Calculated properties

At the r2SCAN level, Hf₂PdAu₃ (#99) shows an a-axis lattice constant of 3.523 angstrom, a lattice parameter c of 8.662 angstrom, a mass density of 16.28 g cm⁻³, an average nearest-neighbor distance ⟨dNN⟩ of 2.847 angstrom and a shortest interatomic distance d_min of 2.822 angstrom.
At the r2SCAN level, a Cd atom occupying a Ga lattice site (Cd_Ga) (12-fold site) in CaPtGa₅ (#123) (1 out of 20) shows an a-axis lattice constant of 4.385 angstrom, a lattice parameter c of 6.827 angstrom, a mean dopant-site bond length (CN = 12) of 3.054 angstrom and a relative change in volume per atom of 0.981 %.
At the r2SCAN level, Pd7Cu5 (C2/m) shows an a-axis lattice constant of 7.276 angstrom, a b lattice parameter of 4.293 angstrom, a lattice parameter c of 10.46 angstrom, a mass density of 10.81 g cm⁻³, an average nearest-neighbor distance ⟨dNN⟩ of 2.539 angstrom and a conventional unit-cell parameter β of 91.71 deg.
According to r2SCAN, a Cd atom occupying a Zn lattice site (Cd_Zn) in chalcopyrite ZnSiAs₂ (1 out of 8) has an a-axis lattice constant of 5.646 angstrom, a lattice parameter c of 10.93 angstrom, a mean dopant-site bond length (CN = 4) of 2.584 angstrom and a relative change in volume per atom of 1.472 %.
At the r2SCAN level, a Zn atom occupying an Al lattice site (Zn_Al) in low-cristobalite AlPO₄ (1 out of 4) shows an a-axis lattice constant of 7.011 angstrom, a b lattice parameter of 7.190 angstrom, a lattice parameter c of 6.990 angstrom, a mean dopant-site bond length (CN = 4) of 1.900 angstrom and a relative change in volume per atom of -0.113 %.
According to r2SCAN, a Co atom occupying a Ni lattice site (Co_Ni) (next to 4 Ni and 8 Pt) in HfPt₄Ni₃ (#12) (1 out of 12) has an a-axis lattice constant of 5.518 angstrom, a b lattice parameter of 5.518 angstrom, a lattice parameter c of 7.948 angstrom, a mean dopant-site bond length (CN = 12) of 2.686 angstrom and a relative change in volume per atom of 0.212 %.
At the r2SCAN level, a Sn atom occupying a Sb lattice site (Sn_Sb) in Zn₂Si₂As₃Sb (#5) (1 out of 4) shows an a-axis lattice constant of 12.53 angstrom, a b lattice parameter of 5.704 angstrom, a lattice parameter c of 5.720 angstrom, a mean dopant-site bond length (CN = 4) of 2.587 angstrom and a relative change in volume per atom of 0.115 %.
At the r2SCAN level, L12 ZrPt3 (Pm-3m) shows an a-axis lattice constant of 4.024 angstrom, a mass density of 17.24 g cm⁻³, an average nearest-neighbor distance ⟨dNN⟩ of 2.845 angstrom and an average distance from Zr to its 12 nearest neighbors of 2.846 angstrom. In the lab, it shows a = 3.99 Å.
At the r2SCAN+D3(BJ) level, SbI₃Cl₈ (#2) shows an a-axis lattice constant of 7.050 angstrom, a b lattice parameter of 7.055 angstrom and a lattice parameter c of 7.696 angstrom. Experiment gives SbI3Cl8 (P-1) a = 7.09 Å (single crystal, single-crystal X-ray diffraction, on the paper's own axes).
At the r2SCAN+rVV10 level, CoCrS₂Br₂ (#11) shows an a-axis lattice constant of 7.925 angstrom, a b lattice parameter of 3.442 angstrom, a lattice parameter c of 9.180 angstrom, a mass density of 4.441 g cm⁻³, an average nearest-neighbor distance ⟨dNN⟩ of 2.339 angstrom and a conventional unit-cell parameter β of 90.21 deg.
At the r2SCAN level, GeSiO₄ (#7) shows an a-axis lattice constant of 5.104 angstrom, a b lattice parameter of 7.051 angstrom, a lattice parameter c of 5.143 angstrom, a mass density of 2.959 g cm⁻³, an average nearest-neighbor distance ⟨dNN⟩ of 1.658 angstrom and a conventional unit-cell parameter β of 92.78 deg.
At the rVV10 level, SbAt₃ (#148) shows an a-axis lattice constant of 7.671 angstrom, a lattice parameter c of 20.82 angstrom, a mass density of 7.061 g cm⁻³, an average nearest-neighbor distance ⟨dNN⟩ of 3.152 angstrom and an average layer-to-layer distance of 6.939 angstrom.